At the HSE06 level, CdHfO3 (space group R32) (R3 ordering, 12% unlike pairs) shows a density of 8.149 g/cm³, a mean distance to the nearest neighbour of 2.074 Å, a lattice constant a of 5.587 Å and a lattice constant c of 30.66 Å.

According to r²SCAN, NaHg (space group Pm-3m) has a volume of 24.7 Å³ per atom. Experimentally, NaHg (Cmcm) has a volume of 25.26 Å³/atom (diffraction).

At the r²SCAN level, CrPd2 (space group P21/m) (ε_biax = -2.4% in the (001) plane) shows a computed band gap of 0.00 eV.

At the SevenNet-0+D3(BJ) (machine-learned potential) level, Hf3ZrO8 (space group Cc) shows a volume of 10.0 Å³ per atom.

According to PBEsol, LaSn2TaO6 (space group R-3) has a computed smallest direct gap of 2.467 eV.

At the vdW-DF2 level, C28H14Cl2N4 (space group P-1) (remark: without LO-TO splitting) shows a highest zone-center phonon of 3153 cm⁻¹.

At the r²SCAN level, Ca2SnO4 (space group Pbam) (ε_biax = +3% in the (100) plane) shows an energy relative to the unstrained cell of 18.22 meV/atom and a mean in-plane stress, positive in tension of 7.383 GPa.

At the PET-OMAD-S (machine-learned potential) level, beta-MoGe2 shows a volume of 14.8 Å³ per atom. Experimentally, MoGe2 (Pnma) has a volume of 15.65 Å³/atom (diffraction).